First-principles data

PdFr₂Br₂Cl₂ [Cmce] | r2SCAN+rVV10 | volume 35.0 Å³ per atom
AuPtNa₂Rb [I4mm] | r2SCAN | volume 27.8 Å³ per atom
TiFeF₈ [Pmn2₁] | r2SCAN+U+rVV10 | volume 12.2 Å³ per atom
BiHoSr₂O₆ [P2₁/c] | PBE | volume 15.2 Å³ per atom
BaFe2O4 [C2] | PBE | volume 16.5 Å³ per atom; vs expt.: BaFe2O4 (Cmc21): volume 15.40 Å³/atom (diffraction)
Ac3SbSe3 [C2] | r2SCAN+rVV10 | volume 31.0 Å³ per atom
BaMgThO4 [Cmc21] | r2SCAN | volume 16.4 Å³ per atom
NbNi₂Ba₃O₉ [Cm] | r2SCAN+U | volume 13.7 Å³ per atom